Computed values

TiTaO₄ (space group I4₁md) / r2SCAN+U / mean linear thermal expansion at 300 K: 3.4 ppm/K / mean linear thermal expansion from 300 to 1000 K: 4.5 ppm/K / fully quasi harmonic thermal expansion at 300 K: 3.4 ppm/K / mean Gruneisen parameter at 300 K: 0.81 / thermal pressure at 300 K: 2.2 MPa/K / zero point swelling: 0.51 % of volume
LaLuO₃ (space group Pnma) / r²SCAN / mean linear thermal expansion at 300 K: 7.4 ppm/K / mean linear thermal expansion from 300 to 1000 K: 8.4 ppm/K / fully quasi harmonic thermal expansion at 300 K: 7.7 ppm/K / mean Gruneisen parameter at 300 K: 1.42 / thermal pressure at 300 K: 3.4 MPa/K / zero point swelling: 0.52 % of volume; vs experimental value: linear thermal expansion coefficient = 4.1 10⁻⁶/K (perovskite, 298 to 1273 K)
tetragonal Nb₅Ge₃ / r²SCAN / mean linear thermal expansion at 300 K: 7.7 ppm/K / mean linear thermal expansion from 300 to 1000 K: 8.2 ppm/K / fully quasi harmonic thermal expansion at 300 K: 8.0 ppm/K / electrons part of thermal expansion: 0.1 ppm/K / mean Gruneisen parameter at 300 K: 1.84 / thermal pressure at 300 K: 4.3 MPa/K
NiPt₃Si₄ (space group P2₁/m) / r²SCAN / mean linear thermal expansion at 300 K: 9.5 ppm/K / mean linear thermal expansion from 300 to 1000 K: 10.2 ppm/K / fully quasi harmonic thermal expansion at 300 K: 10.1 ppm/K / electrons part of thermal expansion: 0.1 ppm/K / mean Gruneisen parameter at 300 K: 2.01 / thermal pressure at 300 K: 5.3 MPa/K
SmRhSn (space group P6̄2m) / r²SCAN / mean linear thermal expansion at 300 K: 11.3 ppm/K / fully quasi harmonic thermal expansion at 300 K: 12.6 ppm/K / electrons part of thermal expansion: 0.1 ppm/K / mean Gruneisen parameter at 300 K: 1.97 / thermal pressure at 300 K: 3.7 MPa/K / zero point swelling: 0.29 % of volume
zircon-type LuVO₄ / r²SCAN / mean linear thermal expansion at 300 K: 3.8 ppm/K / mean linear thermal expansion from 300 to 1000 K: 4.8 ppm/K / fully quasi harmonic thermal expansion at 300 K: 3.9 ppm/K / mean Gruneisen parameter at 300 K: 0.70 / thermal pressure at 300 K: 1.7 MPa/K / zero point swelling: 0.50 % of volume; vs experimental value: linear thermal expansion coefficient = 6.34 10⁻⁶/K (zircon, 298 to 1273 K, average over axes, high-temperature XRD)
PtS (space group P4₂/mmc) / r²SCAN / mean linear thermal expansion at 300 K: 4.1 ppm/K / mean linear thermal expansion from 300 to 1000 K: 4.8 ppm/K / fully quasi harmonic thermal expansion at 300 K: 4.2 ppm/K / mean Gruneisen parameter at 300 K: 0.87 / thermal pressure at 300 K: 1.7 MPa/K / zero point swelling: 0.36 % of volume
Ba₂Nb₅O₉ (space group P4/mmm) / r²SCAN / mean linear thermal expansion at 300 K: 7.2 ppm/K / mean linear thermal expansion from 300 to 1000 K: 8.2 ppm/K / fully quasi harmonic thermal expansion at 300 K: 7.4 ppm/K / mean Gruneisen parameter at 300 K: 1.60 / thermal pressure at 300 K: 4.0 MPa/K / zero point swelling: 0.57 % of volume
Nb₅N₆ (space group P6₃/mcm) / r²SCAN / mean linear thermal expansion at 300 K: 6.1 ppm/K / mean linear thermal expansion from 300 to 1000 K: 7.4 ppm/K / fully quasi harmonic thermal expansion at 300 K: 6.3 ppm/K / mean Gruneisen parameter at 300 K: 1.87 / thermal pressure at 300 K: 5.2 MPa/K / zero point swelling: 0.62 % of volume
9R-BaMnO₃ / r2SCAN+U / mean linear thermal expansion at 300 K: 11.0 ppm/K / mean linear thermal expansion from 300 to 1000 K: 12.3 ppm/K / fully quasi harmonic thermal expansion at 300 K: 11.7 ppm/K / mean Gruneisen parameter at 300 K: 1.50 / thermal pressure at 300 K: 3.7 MPa/K / zero point swelling: 0.75 % of volume
LaZnSn (space group P6₃/mmc) / r²SCAN / mean linear thermal expansion at 300 K: 12.2 ppm/K / fully quasi harmonic thermal expansion at 300 K: 13.0 ppm/K / mean Gruneisen parameter at 300 K: 1.47 / thermal pressure at 300 K: 2.3 MPa/K / zero point swelling: 0.32 % of volume / volume at 300 K: 26.60 Å³/atom
Rb3P6N11 (space group P4132) / r²SCAN / mean linear thermal expansion at 300 K: 6.1 ppm/K / mean linear thermal expansion from 300 to 1000 K: 7.4 ppm/K / fully quasi harmonic thermal expansion at 300 K: 6.3 ppm/K / mean Gruneisen parameter at 300 K: 0.72 / thermal pressure at 300 K: 1.2 MPa/K / zero point swelling: 0.75 % of volume
tetragonal BaO2 (space group I4/mmm) / r²SCAN / mean linear thermal expansion at 300 K: 24.0 ppm/K / mean Gruneisen parameter at 300 K: 2.47 / thermal pressure at 300 K: 5.3 MPa/K / zero point swelling: 0.96 % of volume / volume at 300 K: 17.01 Å³/atom / density at 300 K: 5.51 g/cm³; vs experimental value: volume = 16.52 Å³/atom (diffraction), density = 5.43 g/cm³ (tetragonal)
tetragonal WSi2 (space group I4/mmm) / r²SCAN / mean linear thermal expansion at 300 K: 6.4 ppm/K / mean linear thermal expansion from 300 to 1000 K: 7.2 ppm/K / fully quasi harmonic thermal expansion at 300 K: 6.6 ppm/K / mean Gruneisen parameter at 300 K: 1.67 / thermal pressure at 300 K: 4.4 MPa/K / zero point swelling: 0.45 % of volume; vs experimental value: linear thermal expansion coefficient = 8.25 10⁻⁶/K (293 to 1273 K)
Mo₂SeS₃ (space group P3m1) / r2SCAN+rVV10 / mean linear thermal expansion at 300 K: 7.5 ppm/K / mean linear thermal expansion from 300 to 1000 K: 8.1 ppm/K / fully quasi harmonic thermal expansion at 300 K: 7.9 ppm/K / mean Gruneisen parameter at 300 K: 0.46 / thermal pressure at 300 K: 0.88 MPa/K / zero point swelling: 0.38 % of volume
GdCu2O4 (space group C2/c) / r²SCAN / mean linear thermal expansion at 300 K: 6.9 ppm/K / mean linear thermal expansion from 300 to 1000 K: 8.2 ppm/K / fully quasi harmonic thermal expansion at 300 K: 7.0 ppm/K / mean Gruneisen parameter at 300 K: 1.15 / thermal pressure at 300 K: 3.4 MPa/K / zero point swelling: 0.67 % of volume